Lattice constant c: calculated and measured

NiSb2O6 (P42/mnm)
- experiment: 9.219 Å (trirutile)
- experiment: 9.198 Å (50 K, neutron powder diffraction)
- calculated, HSE: 9.22 Å

UOSe (P4/nmm)
- experiment: 6.98 Å (PbFCl type)
- experiment: 6.996 Å (PbFCl type)
- experiment: 6.981 Å
- calculated, GGA-PBEsol: 6.955 Å

LaPtIn (P-62m)
- experiment: 4.133 Å (hexagonal ZrNiAl-type, 300 K, powder XRD)
- calculated, GGA-PBE: 4.199 Å
- calculated, r²SCAN: 4.18 Å

HoPO4 (I41/amd)
- experiment: 6.018 Å (xenotime, single crystal, single-crystal X-ray diffraction)
- experiment: 6.034 Å (powder X-ray diffraction)
- experiment: 6.025 Å (tetragonal)
- calculated, r2SCAN+D3: 5.984 Å
- calculated, r²SCAN: 5.993 Å
- calculated, PBE0: 5.984 Å
- calculated, HSE: 5.983 Å
- calculated, DFT-LDA: 5.93 Å
- calculated, AM05: 5.974 Å
- calculated, GGA-PBEsol: 5.975 Å
- calculated, MS2: 5.97 Å

NaTmS2 (R-3m)
- experiment: 19.88 Å (α-NaFeO2 type, X-ray diffraction)
- experiment: 19.767 Å (diffraction)
- calculated, GGA-PBEsol: 19.6 Å

Ag4SiO4 (P42/n)
- experiment: 4.96 Å (diffraction)
- calculated, r²SCAN: 4.757 Å
- calculated, HSE: 5.025 Å

CaCuSb (P63/mmc)
- experiment: 8.14 Å (single crystal, single-crystal X-ray photographs)
- experiment: 8.133 Å (powder XRD)
- calculated, GGA-PBEsol: 8.052 Å
- calculated, r²SCAN: 8.24 Å

EuOBr (P4/nmm)
- experiment: 7.973 Å (PbFCl type)
- experiment: 8.015 Å (PbFCl type)
- calculated, GGA-PBEsol: 8.022 Å
- calculated, rev-vdW-DF2: 7.844 Å

YOCl (R-3m)
- experiment: 27.95 Å
- calculated, HSE06+D3: 28.33 Å
- calculated, r2SCAN+D3(BJ): 27.92 Å

Li2HfTeO6 (R3)
- experiment: 13.782 Å (powder XRD)
- experiment: 13.782 Å (295 K, powder XRD)
- calculated, r²SCAN: 13.78 Å
- calculated, HSE: 13.81 Å

ScBr3 (R-3)
- experiment: 18.803 Å (BiI3 type)
- experiment: 18.765 Å (FeCl3 type)
- calculated, r2SCAN+D3(BJ): 18.82 Å

Sb8Te9 (R-3m)
- experiment: 102.69 Å (293 K, diffraction)
- calculated, PBE+D3(BJ): 100.3 Å

delafossite ScAgO2 (R-3m)
- experiment: 18.538 Å (3-layer polytype, powder)
- calculated, r²SCAN: 18.62 Å
- calculated, HSE: 18.55 Å
- calculated, GGA-PBEsol: 18.42 Å
- calculated, GGA-PBE: 18.69 Å

Li2CaHfF8 (I-4)
- experiment: 10.525 Å (diffraction)
- calculated, HSE: 10.55 Å

Chevrel-phase KMo6S8
- experiment: 11.57 Å (rhombohedral, hexagonal axes)
- calculated, r²SCAN: 11.7 Å

AcOCl (P4/nmm)
- experiment: 7.08 Å (tetragonal)
- experiment: 7.07 Å (PbFCl type, X-ray diffraction)
- calculated, HSE: 7.127 Å
- calculated, r²SCAN: 7.139 Å